Computed values

Calculations on a sheet of GeP with SCAN yield a computed max. energy gap near E_F of 1.506 eV and a computed HOMO-LUMO energy gap ΔE_HL of 1.506 eV.
Calculations on the point defect Se(Br) (site 2 of 2) in ScTl2InBr6 (scandium thallium indium bromide) (space group R3, rhombohedral) (1 out of 18) with HISS yield a computed max. energy gap near E_F of 1.575 eV, a computed HOMO-LUMO energy gap ΔE_HL of 1.225 eV, a total magnetic moment per cell of 1 Bohr magnetons and a largest local magnetic moment (spin contribution) of 0.271 Bohr magnetons.
Calculations on the point defect Ca(Mg) (site 3 of 3) in Mg3Hg2ZnTe6 (magnesium mercury zinc telluride) (space group P3m1, trigonal) (1 out of 9) with B3LYP yield a computed max. energy gap near E_F of 1.321 eV and a computed HOMO-LUMO energy gap ΔE_HL of 1.321 eV.
Calculations on Ga6AlP5As2 (space group P1, triclinic) with EV93 yield a computed max. energy gap near E_F of 1.820 eV and a computed HOMO-LUMO energy gap ΔE_HL of 1.820 eV.
With DFT (PBEsol), we obtain for the neutral point defect Ti(Li) in Li2BaTiO4 (lithium barium titanium oxide) (space group I-42m, tetragonal) (32-atom supercell) a computed max. energy gap near E_F of 3.115 eV and a computed HOMO-LUMO energy gap ΔE_HL of 0.000 eV.
With hybrid DFT (HSE06), we obtain for Mg2Zn2S3Se (space group R3m, rhombohedral) a computed max. energy gap near E_F of 3.071 eV and a computed HOMO-LUMO energy gap ΔE_HL of 3.071 eV.
With SCAN+rVV10, we obtain for a neutral Cd vacancy in NaCdSb (space group P4/nmm) (24-atom cell) a computed max. energy gap near E_F of 0.361 eV and a computed HOMO-LUMO energy gap ΔE_HL of 0.000 eV.
Calculations on β-GaTe with HSE06+D3(BJ) yield a computed max. energy gap near E_F of 0.601 eV and a computed HOMO-LUMO energy gap ΔE_HL of 0.601 eV. Experiment gives GaTe (P63/mmc) a smallest direct gap of 1.45 eV (film, optical transmission).
With hybrid DFT (HSE06), we obtain for Cr substituting for Si in β-cristobalite SiO2 (space group I-42d) (1 in 16) a computed max. energy gap near E_F of 4.302 eV, a computed HOMO-LUMO energy gap ΔE_HL of 4.302 eV, a total magnetic moment per cell of 2 Bohr magnetons and a largest local magnetic moment (spin contribution) of 1.625 Bohr magnetons. When undoped SiO2 (amorphous) is measured, the band gap is 8.9 eV (approximate).
Calculations on Na2FeSe2 (sodium iron selenide) (space group Ibam, orthorhombic) with GW (G0W0 from r2SCAN) (remark: not the ground state) yield a computed max. energy gap near E_F of 1.532 eV and a computed HOMO-LUMO energy gap ΔE_HL of 1.532 eV.
With B3LYP, we obtain for the point defect Ta(Sn) in Cd2SnSiAs4 (space group I-4, tetragonal) (1 out of 4) (remark: doubtful) a computed max. energy gap near E_F of 0.831 eV.
Calculations on the neutral point defect v(Te) in Zn3S2Te (space group Imm2, orthorhombic) (30-atom supercell) with evGW0@r2SCAN yield a computed max. energy gap near E_F of 3.022 eV and a computed HOMO-LUMO energy gap ΔE_HL of 3.022 eV.
With hybrid DFT (HSE06), we obtain for the point defect Se(Sb) (site 2 of 5) in BeSb2 (beryllium antimonide) (space group C2/c, monoclinic) (1 out of 32) (remark: doubtful: the cell isn't fully relaxed) a computed max. energy gap near E_F of 0.240 eV and a computed HOMO-LUMO energy gap ΔE_HL of 0.000 eV.
With EV93, we obtain for the point defect Mo(Mg) in trirutile-type MgTa2O6 (1 out of 4) a computed max. energy gap near E_F of 1.756 eV and a computed HOMO-LUMO energy gap ΔE_HL of 0.267 eV. In experiments on MgTa2O6 (P42/mnm), the optical gap is 4.28 eV (at an unstated temperature, from the absorption edge in transmission, on a single crystal).
With hybrid DFT (HSE06), we obtain for the point defect Ta(Sc) in 2H-ScCuO2 (1 out of 8) a computed max. energy gap near E_F of 1.973 eV and a computed HOMO-LUMO energy gap ΔE_HL of 1.973 eV. Measurements on undoped ScCuO2 (phase not stated) find an optical gap of 3.3 eV.
Calculations on AgFeZr2F11 (silver iron zirconium fluoride) (space group C2/m, monoclinic) with hybrid DFT (HSE06) (remark: doubtful) yield a computed max. energy gap near E_F of 3.942 eV.
With HSE12s, we obtain for the neutral point defect v(S) (site 4 of 4) in Cd3ZnS4 (cadmium zinc sulfide) (space group Cc, monoclinic) (32-atom supercell) a computed max. energy gap near E_F of 2.409 eV and a computed HOMO-LUMO energy gap ΔE_HL of 2.409 eV.
Calculations on the point defect S(O) (site 3 of 4) in MgSnGe2O7 (space group C2, monoclinic) (with 4.76% sulfur) with DFT (PBEsol) yield a computed max. energy gap near E_F of 1.702 eV and a computed HOMO-LUMO energy gap ΔE_HL of 1.702 eV.
With hybrid DFT (HSE06), we obtain for In2Ga3AlSb6 (indium gallium aluminum antimonide) (space group P-4m2, tetragonal) a computed max. energy gap near E_F of 0.613 eV and a computed HOMO-LUMO energy gap ΔE_HL of 0.613 eV.
Calculations on the point defect P(O) (next to 1 Te) in gamma-TeO2 (with 12.5% phosphorus) with DD-RSH-CAM (remark: doubtful) yield a computed max. energy gap near E_F of 2.058 eV. As measured, undoped TeO2 (amorphous) has an optical gap of 3.37 eV.
With PBEsol+D3(BJ), we obtain for Ca2SnS4 (space group Ama2) a computed max. energy gap near E_F of 2.475 eV and a computed HOMO-LUMO energy gap ΔE_HL of 2.475 eV. In experiments on Ca2SnS4 (orthorhombic), the band gap is 2.32 eV.
With r2SCAN+rVV10, we obtain for the point defect Bi(Sb) in Ba2LaSbO6 (space group C2/m, monoclinic) (1 out of 4) a computed max. energy gap near E_F of 3.126 eV and a computed HOMO-LUMO energy gap ΔE_HL of 3.126 eV.
With hybrid DFT (HSE06), we obtain for Sr substituting for Gd (site 1 of 2) in Gd2O3 (space group Ia-3) (1 in 16) a computed max. energy gap near E_F of 5.066 eV, a computed HOMO-LUMO energy gap ΔE_HL of 0.000 eV, a total magnetic moment per cell of 104 Bohr magnetons and a largest local magnetic moment (spin contribution) of 6.843 Bohr magnetons. In the lab, undoped Gd2O3 (bixbyite, Ia-3) shows a band gap of 5.3 eV.
Calculations on the neutral point defect v(Ge) (site 2 of 2) in HfTiGe2O8 (space group P2, monoclinic) (24-atom supercell) with r2SCAN+D3(BJ) yield a computed max. energy gap near E_F of 1.824 eV and a computed HOMO-LUMO energy gap ΔE_HL of 0.417 eV.
Calculations on LiH3O2 (space group C2/m, monoclinic) with RS-DDH yield a computed max. energy gap near E_F of 9.303 eV and a computed HOMO-LUMO energy gap ΔE_HL of 9.303 eV.
Calculations on K2InBiBr6 (potassium indium bismuth bromide) (space group R3, rhombohedral) with GW (G0W0 from r2SCAN) yield a computed max. energy gap near E_F of 3.198 eV and a computed HOMO-LUMO energy gap ΔE_HL of 3.198 eV.
With hybrid DFT (HSE06), we obtain for the point defect Ti(Ga) (site 2 of 3) in InGa5Sb6 (indium gallium antimonide) (space group P2, monoclinic) (1 out of 10) a computed max. energy gap near E_F of 0.862 eV, a computed HOMO-LUMO energy gap ΔE_HL of 0.862 eV, a total magnetic moment per cell of 1 Bohr magnetons and a largest local magnetic moment (spin contribution) of 0.959 Bohr magnetons.
With GW (G0W0 from r2SCAN), we obtain for the point defect Ag(Mo) in MoO3-II (space group P2_1/m, monoclinic) (1 out of 8) a computed max. energy gap near E_F of 1.598 eV and a computed HOMO-LUMO energy gap ΔE_HL of 1.598 eV. Measurements on undoped MoO3 (Pnma) find a band gap of 2.9 eV (crystalline).
Calculations on In4Al2P3As3 (space group P3m1, trigonal) with DSH yield a computed max. energy gap near E_F of 1.528 eV and a computed HOMO-LUMO energy gap ΔE_HL of 1.528 eV.
With hybrid DFT (HSE06), we obtain for S substituting for O (site 1 of 4) in Cu3V2O8 (space group P21/c) (1 in 16) (remark: not the ground state) a computed max. energy gap near E_F of 2.213 eV, a computed HOMO-LUMO energy gap ΔE_HL of 2.213 eV, a total magnetic moment per cell of 6 Bohr magnetons and a largest local magnetic moment (spin contribution) of 0.773 Bohr magnetons. Experiment gives undoped Cu3V2O8 (phase not stated) a band gap of 2.0 eV (indirect).
Calculations on the point defect Hg(Zn) (site 2 of 3) in Cd3Zn3S2Se4 (space group Cm, monoclinic) (1 out of 9) with hybrid DFT (HSE06) yield a computed max. energy gap near E_F of 1.846 eV and a computed HOMO-LUMO energy gap ΔE_HL of 1.846 eV.
Calculations on the point defect S(Cl) in Cs2CaCl2I2 (space group I4/mmm, tetragonal) (1 out of 10) with DD-r2SCANH (remark: doubtful) yield a computed max. energy gap near E_F of 3.892 eV.